CsFeH3CP2O10 (P21/c): calculated and measured properties

Volume: calculated: r2SCAN+U+rVV10 12.73 Å³/atom | expt.: 12.91 Å³/atom (295 K, diffraction)